DFT results

With vdW-DF-cx, we obtain for MnWPt10 (C2/m) (remark: not the ground state; doubtful) a D(E) averaged from about 0.4 eV below to about 0.4 eV above E_F of 0.942 states/eV per atom.

With HSE03, we obtain for HfVSn (I4/mmm) an average volume per atom of 19 Å³ per atom.

Calculations on ordered In0.5Al0.5P (P-4m2) (+3% biaxial strain in the (001) plane) with evGW0@PBEsol yield a theoretical E_g^dir of 2.334 eV. As measured, In0.5Al0.5P (alloy, F-43m) has a smallest direct gap of 2.69 eV (film, 5 K).

Calculations on AlGa2P2Sb (Cm) with DFT-LDA (remark: doubtful) yield a hole effective mass (harmonic mean over directions) of 0.224 m₀.

With r2SCAN-L, we obtain for TaWMo2C4 (Pmm2) a heat of formation of -0.2 eV/atom.

Calculations on C15 TiCo2 (Fd-3m) with HSE06 hybrid DFT yield an average volume per atom of 12 Å³ per atom. As measured, it has a volume of 12.55 Å³/atom (diffraction).

With r2SCAN+D3(BJ), we obtain for SbS2 (C2/m) a heat of formation of -0.3 eV/atom.

Calculations on Nb8Cu3Ag (I4mm) with r2SCAN meta-GGA yield a longitudinal acoustic velocity (polycrystalline average) of 4.978 km/s, a polycrystalline transverse sound velocity of 1.990 km/s and an elastic-constant Debye temperature T_D of 263.5 K.